Crystal & Space group & Case & Method & Remark & Result & measured \\
\hline
CsPb₂F₅ & I4/mmm, No. 139 & Cl_F center (4-fold site), substituted fraction x = 1/20 & DD-RSH-CAM & - & computed largest Eg near the Fermi energy 6.137 eV; computed ε(lowest unoccupied) − ε(highest occupied) 6.137 eV & - \\
HfZrSn2S8 & C2/m & Br substituting for S (next to 1 Hf, 1 Sn and 1 Zr), 1 in 32 & DFT (r2SCAN) & - & computed largest Eg near the Fermi energy 0.753 eV; computed ε(lowest unoccupied) − ε(highest occupied) 0.000 eV & - \\
Cu2ZnSiSe4 & Pmn21 & As substituting for Cu, 1 in 8 & hybrid DFT (HSE06) & - & computed largest Eg near the Fermi energy 1.446 eV; computed ε(lowest unoccupied) − ε(highest occupied) 1.446 eV & undoped Cu2ZnSiSe4 (wurtz-stannite, Pmn21): band gap = 2.2 eV (indirect, E parallel to c, extrapolated to 0 K) \\
In6ReO12 & R-3 & - & hybrid DFT (HSE06) & - & computed largest Eg near the Fermi energy 2.029 eV; computed ε(lowest unoccupied) − ε(highest occupied) 1.260 eV; largest single-site spin moment (m_max) 0.538 μ_B & - \\
pyrite PtN₂ & - & - & hybrid DFT (HSE06) & - & computed largest Eg near the Fermi energy 2.455 eV; computed ε(lowest unoccupied) − ε(highest occupied) 2.455 eV & - \\
HfGaF₅ & C2/c, No. 15 & - & DD-RSH-CAM & - & computed largest Eg near the Fermi energy 7.076 eV; computed ε(lowest unoccupied) − ε(highest occupied) 7.076 eV & - \\
ZnO & R3m, No. 160 & - & hybrid DFT (HSE06) & - & computed largest Eg near the Fermi energy 2.498 eV; computed ε(lowest unoccupied) − ε(highest occupied) 2.498 eV & ZnO (phase not stated): band gap = 3.2 eV (probably optical gap) \\
Mg₃VO₄ & Pm-3m, No. 221 & neutral vanadium antisite on the Mg site, 32 atoms/cell & DFT (PBEsol) & - & computed largest Eg near the Fermi energy 0.391 eV; computed ε(lowest unoccupied) − ε(highest occupied) 0.391 eV & - \\
Rb₂LaBiS₄ & P2/m, No. 10 & - & r2SCAN+D4 & - & computed largest Eg near the Fermi energy 2.307 eV; computed ε(lowest unoccupied) − ε(highest occupied) 2.307 eV & - \\
GaAlS₂Se & Cm, No. 8 & - & B1WC & - & computed largest Eg near the Fermi energy 2.856 eV; computed ε(lowest unoccupied) − ε(highest occupied) 2.856 eV & - \\
β-TaNO & - & Ga_Ta center, substituted fraction x = 1/8 & hybrid DFT (HSE06) & - & computed largest Eg near the Fermi energy 1.018 eV; computed ε(lowest unoccupied) − ε(highest occupied) 0.812 eV; total magnetization of the cell 2 μ_B; largest single-site spin moment (m_max) 0.587 μ_B & undoped TaNO (P21/c): band gap = 2.4 eV (powder, diffuse reflectance) \\
Al₂S₃ & - & 2D sheet & DFT (PBEsol) & - & computed largest Eg near the Fermi energy 3.067 eV; computed ε(lowest unoccupied) − ε(highest occupied) 3.067 eV & - \\
HP-Bi₂O₃ & - & - & HISS & - & computed largest Eg near the Fermi energy 3.291 eV; computed ε(lowest unoccupied) − ε(highest occupied) 3.291 eV & Bi2O3 (α, monoclinic, P21/c): band gap = 2.8 eV \\
In₈Te₃Se₄S & P3m1, No. 156 & Bi_Se center (site 3 of 4), substituted fraction x = 1/12 & HSE06+D3(BJ) & doubtful & computed largest Eg near the Fermi energy 0.461 eV; total magnetization of the cell 1 μ_B & - \\
La₄N₂Se₃ & C2/c, No. 15 & S_N center, substituted fraction x = 1/8 & DFT-LDA & - & computed largest Eg near the Fermi energy 1.578 eV; computed ε(lowest unoccupied) − ε(highest occupied) 0.000 eV & - \\
BiAt & C2/m, No. 12 & Se_Bi center (3-fold site), substituted fraction x = 1/12 & HSE06+D3(BJ) & - & computed largest Eg near the Fermi energy 0.492 eV; computed ε(lowest unoccupied) − ε(highest occupied) 0.000 eV & - \\
AgHg₂I₅ & P1, No. 1 & neutral Iᵢ center, 32 atoms/cell & hybrid DFT (HSE06) & - & computed largest Eg near the Fermi energy 1.433 eV; total magnetization of the cell 1 μ_B; largest single-site spin moment (m_max) 0.242 μ_B & - \\
Fr₃LuF₆ & I4/m, No. 87 & neutral v_F center (6-fold site), 30 atoms/cell & hybrid DFT (HSE06) & doubtful & computed largest Eg near the Fermi energy 5.522 eV; total magnetization of the cell 0.500 μ_B; largest single-site spin moment (m_max) 0.050 μ_B & - \\
CaCr₂O₆ & C2/m, No. 12 & Sc_Ca center, substituted fraction x = 1/4 & hybrid DFT (HSE06) & - & computed largest Eg near the Fermi energy 1.115 eV; computed ε(lowest unoccupied) − ε(highest occupied) 0.000 eV; total magnetization of the cell 9 μ_B; largest single-site spin moment (m_max) 1.592 μ_B & - \\
SnGeTe₂ & C2, No. 5 & neutral Ge_Sn center (site 3 of 3), 36 atoms/cell & DFT (r2SCAN) & - & computed largest Eg near the Fermi energy 0.357 eV; computed ε(lowest unoccupied) − ε(highest occupied) 0.357 eV & - \\
RbInMo2O8 & P-3m1 & neutral Mo vacancy, 36-atom cell & hybrid DFT (HSE06) & - & computed largest Eg near the Fermi energy 3.382 eV; computed ε(lowest unoccupied) − ε(highest occupied) 3.382 eV; total magnetization of the cell 6 μ_B; largest single-site spin moment (m_max) 1.816 μ_B & - \\
TeSe2 & C2 & neutral O interstitial, 24-atom cell & HSE06+D3(BJ) & - & computed largest Eg near the Fermi energy 1.232 eV; computed ε(lowest unoccupied) − ε(highest occupied) 1.232 eV & - \\
Pb₃Cd₃S₄Se₂ & Cm, No. 8 & neutral v_Pb center (site 1 of 3), 36 atoms/cell & hybrid DFT (HSE06) & - & computed largest Eg near the Fermi energy 1.473 eV; computed ε(lowest unoccupied) − ε(highest occupied) 0.058 eV & - \\
PdPS & Pbcn & Se substituting for S, 1 in 16 & r2SCAN+D3(BJ) & - & computed largest Eg near the Fermi energy 0.995 eV; computed ε(lowest unoccupied) − ε(highest occupied) 0.995 eV & undoped PdPS (Pbcn): band gap = 1.4 eV (single crystal, 300 to 450 K, thermal gap, twice the activation energy, resistivity vs temperature) \\
clinopyroxene CoGeO₃ & - & Ga_Ge center, substituted fraction x = 1/8 & r2SCAN0 & doubtful & computed largest Eg near the Fermi energy 2.038 eV & - \\
Hf3TiS4Se4 & - & sheet & EV93 & - & computed largest Eg near the Fermi energy 0.527 eV; computed ε(lowest unoccupied) − ε(highest occupied) 0.527 eV & - \\
TlCdZrF7 & Cmcm & - & DD-RSH-CAM & - & computed largest Eg near the Fermi energy 8.332 eV; computed ε(lowest unoccupied) − ε(highest occupied) 8.332 eV & - \\
BaAl₂Se₂Te₂ & Cccm, No. 66 & P_Se center, substituted fraction x = 1/8 & DFT (r2SCAN) & - & computed largest Eg near the Fermi energy 1.473 eV; computed ε(lowest unoccupied) − ε(highest occupied) 0.486 eV & - \\
antifluorite Na₂Se & Fm-3m, No. 225 & neutral v_Na center, 24 atoms/cell & DFT (PBEsol) & - & computed largest Eg near the Fermi energy 2.059 eV; computed ε(lowest unoccupied) − ε(highest occupied) 0.000 eV & - \\
In₆AlP₇ & R3m, No. 160 & Ga_In center (site 2 of 6), substituted fraction x = 1/18 & DFT (r2SCAN) & - & computed largest Eg near the Fermi energy 1.284 eV; computed ε(lowest unoccupied) − ε(highest occupied) 1.284 eV & - \\
α-cristobalite GeO2 & P41212 & Rh substituting for Ge, 1 in 8 & hybrid DFT (HSE06) & doubtful & computed largest Eg near the Fermi energy 2.377 eV & undoped GeO2 (rutile, P42/mnm): band gap = 4.6 eV (single crystal, spectroscopic ellipsometry) \\
RbLi₂F₃ & I4/mmm, No. 139 & neutral v_F center (4-fold site), 30 atoms/cell & B3PW91 & - & computed largest Eg near the Fermi energy 6.511 eV; computed ε(lowest unoccupied) − ε(highest occupied) 2.345 eV; total magnetization of the cell 1 μ_B; largest single-site spin moment (m_max) 0.016 μ_B & - \\